DFT-PBE gives layered lithium cobalt oxide (uniaxial [0001] strain of +0.5%) a volume per atom of 8.2 Å³ per atom. As measured, unstrained LiCoO2 (R-3m) has a volume of 8.04 Å³/atom (298 K, diffraction).
DFT (LDA) predicts that an atomically thin sheet of MoSe2 (molybdenum diselenide) (at the lattice parameters of MoS2) has an ionization potential (IP) of 5.42 eV.
PET-MAD-S 1.6 (machine-learned potential) gives Cd5Hg5S2Se8 [Cm] (remark: without LO-TO splitting) a maximum zone-center phonon frequency (no LO-TO splitting) of 260 cm^-1.
PBE+D3(BJ) predicts that ordered Zr0.5Ti0.5Se2 [P2/m] (-1.2% (100) biaxial strain) has a volume per atom of 22.0 Å³ per atom. As measured, unstrained Zr0.5Ti0.5Se2 (P2/m) has a volume of 23.13 Å³/atom (diffraction).
r2SCAN+rVV10 gives PtSeTe [P-3m1] (P-3m1 atomic arrangement with 50% mixed pairs) a mean density of states in a window of roughly ±0.4 eV centred on E_F of 0.333 states/eV per atom.
GFN1-xTB (tight binding) predicts that hexagonal gallium phosphide (uniaxial [11-20] strain of +1.2%) has an energy difference ΔE with respect to the unstrained lattice of 1.002 meV atom⁻¹ and an axial stress under uniaxial loading (tensile positive) of 1.201 GPa.
DFT-PBE predicts that ZrTaV2N4 [R-3m] has a mean density of states in a window of roughly ±0.2 eV centred on E_F of 0.574 states/eV per atom.
WC predicts that Hf3N2O3 [Cmc21] has a volume per atom of 13.9 Å³ per atom.
GFN1-xTB (tight binding) gives GeSi3C3Sn [Pmm2] (remark: without LO-TO splitting) a maximum zone-center phonon frequency (no LO-TO splitting) of 767 cm^-1.
DFT-PBEsol predicts that NaScZn4P4 [P2/m] has a calculated density of 4.347 g/cm3, a mean NN distance of 2.441 Å, a length of lattice vector a of 6.471 Å, a b-axis length of 3.917 Å, a c of 6.835 Å and a lattice parameter β (conventional cell) of 91.13 °.
DFT-PBE predicts that Ca4PNbS8 [C2/m] has a bulk modulus B of 54 GPa.
hybrid DFT (HSE06) gives HfZr2GeO8 [Amm2] a calculated minimum direct energy gap of 4.237 eV.
rSCAN gives WAg [Pmma] a mean density of states in a window of roughly ±0.2 eV centred on E_F of 0.663 states/eV per atom and an avg. Fermi velocity v_F of 4.589 10⁵ m/s.
AM05 predicts that L12-ordered Fe3Au has a net magnetization of 1.94 Bohr magnetons per atom.
DFT (LDA) predicts that NbReS2Te2 [Pmn21] (+1.2% (001) biaxial strain) has a mean density of states in a window of roughly ±0.4 eV centred on E_F of 0.428 states/eV per atom, an energy difference ΔE with respect to the unstrained lattice of 3.267 meV atom⁻¹ and an average of the two in-plane principal stresses (tension taken as positive) of 2.052 GPa.
DFT-PBEsol predicts that Rb2LiOs2O6 [R-3] has a net magnetization of 0.09 Bohr magnetons per atom.
PBE0 predicts that ordered Hg0.5Zn0.5O [P3m1] has a calculated bandgap energy of 0.64 eV.
hybrid DFT (HSE06) predicts that Ba3ZrTi2O9 [Amm2] has a calculated bandgap energy of 4.10 eV.
HSE06@PBE gives In3Ga2AlN6 [Cm] (pressure: 8 GPa) a calculated bandgap energy of 1.79 eV.
PET-OMat-S (machine-learned potential) predicts that MoMnP2 [P-3m1] has an elastic stiffness constant C44 of 204.7 GPa, a ν (Hill average) of 0.236, a polycrystalline longitudinal sound velocity of 6.844 km s⁻¹, an aggregate shear-wave velocity V_S of 4.023 km s⁻¹ and a Debye temperature (elastic) of 556.7 K.
DFT (LDA) predicts that AlBP2 [P3m1] has a mean density of states in a window of roughly ±0.4 eV centred on E_F of 0.309 states/eV per atom.
PET-OMat-S+D3(BJ) (machine-learned potential) predicts that ordered SnS1.5Se0.5 [P3m1] (-1% (0001) biaxial strain) has a volume per atom of 23.2 Å³ per atom.
PET-MAD-S 1.6 (machine-learned potential) gives LaYNi2S6 [P4/mmm] a lowest zone-center optical phonon frequency (negative if imaginary) of -102.0 cm^-1.
DFT-PBEsol predicts that CoFe [Cmm2] (+4.5% (010) biaxial strain) (remark: doubtful) has an energy difference ΔE with respect to the unstrained lattice of 47.92 meV atom⁻¹.